Calculated properties

PET-MAD-S 1.6 (machine-learned potential) gives orthorhombic ZnGeN2 (space group Pna21) (-1% uniaxial strain along [001]) a mean atomic volume of 11.3 A^3/atom. In the lab, unstrained ZnGeN2 (Pna21) shows a volume of 11.40 Å³/atom (diffraction).
mBEEF predicts that Br1 Cl5 Cs2 Si1 (space group I4mm) has a mean atomic volume of 32.6 A^3/atom.
LDA+U predicts that NiPtF6 (space group P312) has a max. atomic spin moment m_s of 1.817 Bohr magnetons.
DFT (LDA) predicts that 1T-vanadium ditelluride (space group P-3m1) has a density of states N(E) averaged over approximately E_F ± 0.2 eV of 0.843 states/eV per atom, a mean magnitude of the group velocity on the Fermi surface of 3.049 10⁵ m/s, a max. atomic spin moment m_s of 0.000 Bohr magnetons and a degree of spin polarisation around E_F of -0.66 %.
DFT (LDA) gives rutile-type iridium dioxide a density of states N(E) averaged over approximately E_F ± 0.2 eV of 0.450 states/eV per atom.
DFT-PBEsol gives MgCdZn4Te6 (space group P3m1) a mean atomic volume of 29.7 A^3/atom.
PET-OMat-S (machine-learned potential) predicts that Co1 Fe3 Ni4 (space group P4/mmm) has a G_VRH of 86.24 GPa, an E_VRH of 222.2 GPa, a single-crystal elastic constant C11 of 338.3 GPa, a single-crystal elastic constant C12 of 34.92 GPa, a single-crystal elastic constant C13 of 138.7 GPa and a single-crystal elastic constant C33 of 279.3 GPa.
PET-OMAD-S (machine-learned potential) predicts that Cs1 Sc1 Te2 (space group Ama2) has an incompressibility of 7 GPa.
SevenNet-0 (machine-learned potential) predicts that Cr1 Fe2 N1 Zn1 (space group P4/mmm) has a single-crystal elastic constant C44 of 35.48 GPa, a ν_H of 0.387, a longitudinal wave velocity of the polycrystalline aggregate of 6.117 km s⁻¹, an aggregate shear-wave velocity V_S of 2.623 km s⁻¹ and a Θ_D (elastic) of 399.3 K.
DFT-PBEsol gives In1 K1 O2 (space group R-3m) a frequency of the lowest Γ-point optical mode (negative values denote imaginary frequencies) of -117.3 cm⁻¹.
rev-vdW-DF2 predicts that Au1 Ga1 S1 Te1 (space group R3m) (remark: without LO-TO splitting) has a top zone-centre optical mode of 230 cm⁻¹.
r2SCAN-L predicts that HfTiNbN3 (space group P3m1) has a calculated energy band gap of 0.00 eV.